Simulation summary

Ca2AgAuP2 (C2/m) by r2SCAN+D4 -> computed E_g 0.00 eV
MoCo (P4/mmm) by WC -> computed E_g 0.00 eV
HfSc3Ir2 (Fmm2), on the lattice of HfSc3Co2 by r²SCAN -> computed E_g 0.00 eV
Ta5MoSi2 (P-4m2) by HSE -> computed E_g 0.00 eV
ordered Sn2.5Ge0.5C2 (I-4m2) by HSE -> computed E_g 0.00 eV
ordered In0.2Ga0.8As0.6Sb0.4 (R3m) by GGA-PBEsol -> computed E_g 0.00 eV
BaCu2SiS3Se (P1) by SCAN0 -> computed E_g 3.43 eV
LiClF2 (P63/mmc) by GW (G0W0@PBE) -> computed E_g 5.65 eV
SnSe2 (I4/mmm) by HSE -> computed E_g 0.00 eV [measured: SnSe2 (1T layered hexagonal (trigonal), P-3m1): band gap 1.0 eV (optical absorption)]
CsGaS2 (C2), on the lattice of CsGaSe2 by r²SCAN -> computed E_g 3.32 eV
Ta2NbCN2 (Pm), +3% shear strain between [100] and [010] by HISS+SOC -> computed E_g 0.00 eV
K3Rh3TeSe5 (Cm) by RS-DDH -> computed E_g 1.45 eV
Li2AlBS4 (I-4) by HSE -> computed E_g 4.06 eV
Cs2Na2OI2 (I4/mmm) by DD-RSH-CAM -> computed E_g 4.51 eV
Hf2WGa3 (R-3m) by mBEEF -> computed E_g 0.00 eV
Ca3PdAg2 (P4/mmm) by HSE -> computed E_g 0.00 eV
ordered MgZn0.5Cd0.5PtO4 (Imm2), -1% uniaxial strain along [010] by DD-RSH-CAM -> computed E_g 4.00 eV
MoSSe (Pnma), on the lattice of ZrSSe by HSE -> computed E_g 0.00 eV [measured: MoSSe (P3m1): optical gap 1.78 eV (film, 1 layer, 0 K, photoluminescence of the neutral exciton)]
HfZr2N4 (Cm) by r²SCAN -> computed E_g 1.21 eV
Ba2CaO3 (C2/c) by r²SCAN -> computed E_g 3.72 eV
HfTiB4 (Pmmm) by GGA-PBEsol -> computed E_g 0.00 eV
Li2SiSe3 (Cc) by HSE -> computed E_g 3.58 eV
LaOsH6 (R-3m), on the lattice of ThOsH6 by HSE -> computed E_g 0.00 eV
CdZn4O5 (R3m), +3% biaxial strain in the (0001) plane by HSE -> computed E_g 1.78 eV
NiAs-type NbS (P63/mmc), +3% biaxial strain in the (10-10) plane, other dimensions held by HISS -> computed E_g 0.00 eV
Y3NbN4 (Cmmm) by r2SCAN+SOC -> computed E_g 0.00 eV
K4GaBr5 (I4), +3% biaxial strain in the (001) plane by MN12-SX -> computed E_g 4.21 eV
CoCN2 (P63/mmc), -1% biaxial strain in the (0001) plane by HSE -> computed E_g 0.00 eV
ScAg3As2O8 (C2/m), +1% uniaxial strain along [010] by HSE -> computed E_g 2.64 eV
ceria (CeO2) (Fm-3m) by r2SCAN+D3(BJ) -> computed E_g 2.22 eV [measured: band gap 3.15 eV]
GaAsO4 (I-4) by r²SCAN -> computed E_g 4.31 eV
Hf2ScN (P63/mmc) by WC -> computed E_g 0.00 eV